Calculated properties

Crystal & Space group & Case & Method & Result & expt. \\
\hline
NaGaSi2O6 & C2/c & - & r2SCAN meta-GGA & ΔH$_{f}$ -2.69 eV atom⁻¹ & - \\
fluorite NpO$_{2}$ & - & - & r2SCAN meta-GGA & ΔH$_{f}$ -3.69 eV atom⁻¹ & formation enthalpy = -1074 kJ/mol (single crystal, 298.15 K) \\
CuC$_{6}$N$_{2}$H$_{16}$Br$_{4}$ & P$\bar{1}$ & - & r2SCAN+rVV10 & shear modulus 5 GPa; Young's modulus (Y) 12 GPa & - \\
α-Cu3V2O8 & P-1 & - & r2SCAN+U & volume 11.9 Å³ per atom & volume = 11.98 Å³/atom (diffraction) \\
Al1 N1 & - & - & r2SCAN+rVV10 & volume 10.3 Å³ per atom & volume = 10.43 Å³/atom (diffraction) \\
F6 Na2 Sn1 & P4$_{2}$/mnm & - & HSE06 hybrid DFT & calculated energy gap 7.67 eV & - \\
BeAlH5 & P21 & (100) surface & r2SCAN meta-GGA & surface energy σ 0.36 J m-2 & - \\
Ge1 Ni2 & P6$_{3}$/mmc & - & r2SCAN meta-GGA & bulk modulus 198 GPa & - \\